AgNO2 (Imm2): calculated and measured properties

Formation energy
- lab: -44.4 kJ/mol, or -0.115 eV/atom (formation enthalpy, 298.15 K)
- lab: -10.77 kcal/mol, or -0.1168 eV/atom (formation enthalpy, 298 K)
- lab: -44.36 kJ/mol, or -0.1149 eV/atom (formation enthalpy, 298.15 K)
- calculated, PBE+D3(BJ): -0.132 eV/atom
- calculated, rVV10: -0.214 eV/atom
- calculated, HSE: -0.111 eV/atom
- calculated, r²SCAN: -0.15 eV/atom
- calculated, PBEsol+D3: -0.286 eV/atom
- calculated, optB86b-vdW: -0.205 eV/atom
- calculated, r2SCAN+rVV10: -0.185 eV/atom
- calculated, HSE06+D3: -0.072 eV/atom
- calculated, r2SCAN+D3(BJ): -0.155 eV/atom

Volume
- lab: 14.10 Å³/atom (diffraction)
- calculated, PBEsol+D3: 12.49 Å³/atom
- calculated, rVV10: 13.64 Å³/atom
- calculated, PBE+D3(BJ): 14 Å³/atom
- calculated, optB88-vdW: 13.43 Å³/atom
- calculated, r²SCAN: 13.42 Å³/atom
- calculated, LDA: 12 Å³/atom
- calculated, optB86b-vdW: 13.47 Å³/atom
- calculated, HSE: 16.37 Å³/atom
- calculated, HSE06+D3: 14.07 Å³/atom
- calculated, GGA-PBEsol: 13.31 Å³/atom
- calculated, r2SCAN+rVV10: 12.8 Å³/atom
- calculated, PET-MAD-S 1.6+D3(BJ) (machine-learned potential): 12.97 Å³/atom
- calculated, rev-vdW-DF2: 13.42 Å³/atom
- calculated, PET-OMAD-S+D3(BJ) (machine-learned potential): 12.52 Å³/atom

Density
- lab: 4453 kg/m³, or 4.453 g/cm³ (298 K)
- calculated, PBE+D3(BJ): 4.561 g/cm³
- calculated, r2SCAN+rVV10: 4.99 g/cm³
- calculated, HSE06+D3: 4.54 g/cm³
- calculated, GGA-PBEsol: 4.799 g/cm³
- calculated, optB86b-vdW: 4.74 g/cm³
- calculated, r2SCAN+D3(BJ): 4.902 g/cm³
- calculated, r²SCAN: 4.76 g/cm³
- calculated, HSE: 3.9 g/cm³